DFT results

We ran PET-MAD-S 1.6 (machine-learned potential) on Ti₂InC (P6₃/mmc) (+0.75% uniaxial strain along [11-20]) and found that its volume is 15.1 Å³/atom.

When ZrPt₃Si₃Ge (Pm) is calculated with DFT (PBE), the density of states within about 0.2 eV of the Fermi level is 0.474 states/eV per atom.

When ordered Hf₀.₅Zr₀.₅O₂ (P-4m2) is calculated with DFT (PBE) (remark: without LO-TO splitting), the highest zone-center phonon frequency is 637 cm-1.

When VCuI₂F (C2/m) (at 6 GPa) is calculated with DFT (PBEsol), the volume is 20.0 Å³/atom.

When Ba₂FeSnO₆ (P4/mmm) is calculated with MACE-MPA-0 (machine-learned potential) (remark: without LO-TO splitting), the highest zone-center phonon frequency is 613 cm-1.

We ran DFT (PBEsol) on MoCrSi₂ (P2₁) (-2.4% biaxial strain in the (001) plane) and found that its volume is 12.7 Å³/atom.

We ran DFT (PBE) on ordered Sn₀.₅Ge₀.₅ (Imm2) and found that its volume is 30.1 Å³/atom.

We ran DFT (PBE) on hcp Ni and found that its net magnetic moment is 0.64 μB/atom. Measurements on Ni (Fm-3m) find a saturation moment per atom of 0.6 μB (bulk value).

We ran TASK on KMgSb (P4/nmm) and found that its computed smallest direct gap is 2.875 eV.

We ran DFT (PBEsol) on AgBiO₂ (P6₃/mmc) (remark: doubtful) and found that its static dielectric constant is 54.8.

We ran DFT (PBE) on CaCd2As2 (P-3m1) (-1.5% biaxial strain in the (0001) plane) and found that its strain normal to the (0001) plane is 1.040 %.

We ran MACE-MPA-0 (machine-learned potential) on PbAsO₃ (Fm-3m) (at 8 GPa) and found that its lowest optical phonon at the zone centre (negative if imaginary) is -130.4 cm⁻¹.

When SiC (P-6m2) is calculated with GFN1-xTB (tight binding), the volume is 9.8 Å³/atom. In experiments on SiC (R3m), the volume is 10.34 Å³/atom (diffraction).

When Ga₃PAsSb (Imm2) is calculated with r2SCAN+D3(BJ) (remark: without LO-TO splitting), the highest zone-center phonon frequency is 344 cm-1.

When LiBiO₃ (R-3) (on the lattice of LiNbO3) is calculated with vdW-DF-cx, the lowest optical phonon at the zone centre (negative if imaginary) is 93.00 cm⁻¹.

When In₃ScO₆ (R3) (-0.75% biaxial strain in the (0001) plane) is calculated with DFT (PBEsol), the computed band gap is 2.16 eV.

We ran DFT (LDA) on Li2HfO3 (C2/m) (+3% biaxial strain in the (001) plane, other dimensions held) and found that its static dielectric constant is 22.8.

When Ti₃Co₃GeSi₂ (P-6) is calculated with DFT (PBEsol), the density of states within about 0.2 eV of the Fermi level is 0.780 states/eV per atom.

We ran MACE-MPA-0 (machine-learned potential) on EuCaHfTiO₆ (F-43m) and found that its formation energy is -3.35 eV/atom.

We ran DFT (PBEsol) on PbBi₂Te₄ (I-4m2) (at 6 GPa) and found that its lattice constant a is 6.050 Å, its lattice constant c is 11.91 Å, its density is 8.647 g/cm³, its mean distance to the nearest neighbour is 2.995 Å, its shortest distance from Te to its first shell of neighbours is 2.961 Å and its longest distance from Te to its first shell of neighbours is 3.145 Å. As measured, PbBi2Te4 (trigonal, R-3m) at ambient pressure has a density of 7.93 g/cm³ (X-ray density).

When MnFePd₂ (Pmmm) is calculated with MACE-MPA-0 (machine-learned potential) (remark: not the ground state), the shear modulus (Hill average) is 63.79 GPa, the Young's modulus (Hill average) is 168.1 GPa, the Poisson's ratio (Hill average) is 0.317, the longitudinal speed of sound in a polycrystal is 5.079 km/s, the transverse speed of sound in a polycrystal is 2.627 km/s and the elastic Debye temperature is 358.8 K.

When Eu₂YCo₁₃C₂ (P6/mmm) is calculated with PBE+U, the formation energy is 0.00 eV/atom.

We ran PET-OMAD-S (machine-learned potential) on a free-standing 2D crystal of InI (+1% uniaxial strain in its plane, at right angles to a shortest lattice vector) (remark: without LO-TO splitting) and found that its highest zone-center phonon frequency is 101 cm-1.

We ran SevenNet-l3i5 (machine-learned potential) on Ag₂AuCl₃ (P-3m1) and found that its formation energy is -0.23 eV/atom.

We ran DFT (PBEsol) on TiNbAlC (P-6m2) (+1% uniaxial strain along [0001]) and found that its mean transverse strain is -0.214 %.

We ran PET-MAD-S 1.6 (machine-learned potential) on ordered Ge₀.₈Sn₀.₂ (I-4m2) and found that its bulk modulus is 55 GPa.

We ran PBE+U on VFe₄ZnO₈ (Imm2) and found that its net magnetic moment is 0.07 μB/atom.

We ran DFT (LDA) on IrWO₅ (I4mm) and found that its density of states within about 0.2 eV of the Fermi level is 0.657 states/eV per atom.

We ran DFT (LDA) on Ba2ZrTiO6 (P4/mmm) and found that its computed band gap is 1.83 eV. When Ba2ZrTiO6 (alloy, Pm-3m) is measured, the band gap is 3.3 eV (diffuse reflectance).

When YMn₂Sb₂ (P-3m1) is calculated with PET-OMat-S (machine-learned potential) (remark: without LO-TO splitting), the highest zone-center phonon frequency is 197 cm-1.

When InGaAsBi (Cm) is calculated with WC (remark: doubtful), the density of states within about 0.2 eV of the Fermi level is 0.060 states/eV per atom.

When CdIn₂HfO₄ (P-3m1) is calculated with SevenNet-0 (machine-learned potential) (remark: doubtful: it includes the strain energy of another functional's geometry), the formation energy is -1.64 eV/atom.